HSE predicts that Cd5Se3Te2 (Imm2) ((010) plane strained biaxially by +1.6%, remaining dimensions unchanged) has a lowest optical-branch frequency at the BZ center (negative for an imaginary mode) of 33.42 1/cm.
rigid-ion Morse (force field) predicts that post-perovskite MgGeO3 (Cmcm) (+2.25% uniaxial strain along [010]) has a mean atomic volume of 9.5 Å³ per atom. When unstrained MgGeO3 (C2/c) is measured, the volume is 10.88 Å³/atom (293 K, diffraction).